Calculated properties

Within SevenNet-l3i5 (machine-learned potential), SnPbSeS (Pmm2) (+2% (100) biaxial strain) (remark: without LO-TO splitting) is found to have a highest optical phonon frequency at Γ of 203 cm^-1. Within DFT-r2SCAN, GaInCa6O2 (Fm-3m) (at p = 2 GPa) is found to have a lowest ω_opt(Γ) (< 0 if imaginary) of 46.27 cm^-1. rock-salt TiC (Fm-3m) (-1.5% uniaxial strain along [001]) was studied in GFN1-xTB (tight binding), where its volume equals 10 Å3/atom. Experiment gives unstrained TiC (Fm-3m) a volume of 10.13 Å³/atom (diffraction). trigonal barium disilicide (P-3m1) was studied in HSEsol, where its volume equals 25 Å3/atom. In the lab, it shows a volume of 25.20 Å³/atom (diffraction). ZrHfSi (Ima2) was studied in r²SCAN+SOC, where its E_form equals -0.8 eV per atom. Ruddlesden-Popper barium orthostannate was studied in PET-MAD-S 1.6 (machine-learned potential), where its volume equals 16 Å3/atom. Measurements on it find a volume of 16.17 Å³/atom (diffraction). Within r²SCAN-L, KNaLiVSe4 (I-4) is found to have a hole effective mass (harmonic mean over directions) of 0.984 m_e. Within DFT (LDA), GaCd2LiS4 (I-42m) is found to have an E_form of -0.9 eV per atom.